Simulation summary

PtRhCo8 (space group P21/m), 2 + 2 superlattice | MACE-MPA-0 (machine-learned potential) | energy of formation 0.00 eV per atom
SrCaAg2As2 (space group No. 164) | PET-OMAD-S (machine-learned potential) | bulk modulus 55 GPa
Nb2Co4AlGa (space group P4/mmm), 1 + 1 superlattice | DFT (LDA) | net moment 0.41 μB per atom
Pd6SnPb (space group No. 225), 1/1 SL | PET-MAD-S 1.6 (machine-learned potential) | bulk modulus 131 GPa
Zr2CoNiGe2 (space group No. 26), 1/1 SL | DFT-HSE06 | volume 15.3 Å³ per atom
full-Heusler Fe2TiGe | SCAN | calculated band gap 0.66 eV
fcc nickel | DFT (LDA) | density of states within about 0.4 eV of the Fermi level 1.523 states/eV per atom | spin polarisation near the Fermi level -60.71 % | largest spin moment on one atom 0.633 μB | magnetocrystalline anisotropy (positive for an easy axis) 0.000 meV/atom | magnetocrystalline anisotropy per volume (positive for an easy axis) 0.000 MJ/m³ | orbital moment of the most magnetic element 0.046 μB [measured: ordered moment = 0.62 μB (for Ni, neutron scattering), magnetic anisotropy constant = -0.0048 MJ/m³ (298 K)]
Er2BiSe (space group No. 166) | SevenNet-0 (machine-learned potential) | bulk modulus 76 GPa